| Crystal | Space group | experiment | Functional | Remark | Result |
|---|---|---|---|---|---|
| NpSe2 | P4/nmm | - | r2SCAN | - | maximum local magnetic moment 3.75 μB; abs((N_↑ − N_↓)/(N_↑ + N_↓)) at EF 28 % |
| CaNpO4 | C2/m | - | r2SCAN | - | maximum local magnetic moment 0.95 μB; magnetisation μ0M 0.15 T; min(E_non-FM) − EFM 4 meV per magnetic atom |
| Gd5P5Ru2 | I4/mmm | - | r2SCAN | the magnetic order is undecided | maximum local magnetic moment 7.08 μB; magnetisation μ0M 1.62 T; abs((N_↑ − N_↓)/(N_↑ + N_↓)) at EF 62 %; min(E_non-FM) − EFM 2 meV per magnetic atom |
| InPt2U2 | P4/mbm | - | r2SCAN | - | maximum local magnetic moment 2.17 μB; magnetisation μ0M 0.00 T; abs((N_↑ − N_↓)/(N_↑ + N_↓)) at EF 0.0 %; min(E_non-FM) − EFM -24 meV per magnetic atom |
| BaP | Fm-3m | - | r²SCAN+rVV10 | - | maximum local magnetic moment 0.73 μB; magnetisation μ0M 0.16 T; abs((N_↑ − N_↓)/(N_↑ + N_↓)) at EF 95 %; min(E_non-FM) − EFM 4 meV per magnetic atom |
| NbNiSe6Ta | R3m | - | r²SCAN+rVV10 | the magnetic order is undecided | maximum local magnetic moment 0.32 μB; magnetisation μ0M 0.04 T; abs((N_↑ − N_↓)/(N_↑ + N_↓)) at EF 27 %; min(E_non-FM) − EFM 0.0 meV per magnetic atom |
| Fe5Sb4 | Imm2 | - | r2SCAN | - | maximum local magnetic moment 2.79 μB; magnetisation μ0M 0.89 T; abs((N_↑ − N_↓)/(N_↑ + N_↓)) at EF 27 %; min(E_non-FM) − EFM 27 meV per magnetic atom |
| alpha-NaMnO2 | C2/m | ordered moment = 2.92 μB (for Mn, neutron powder diffraction) | r²SCAN+U | - | maximum local magnetic moment 3.32 μB; magnetisation μ0M 0.00 T; min(E_non-FM) − EFM -48 meV per magnetic atom |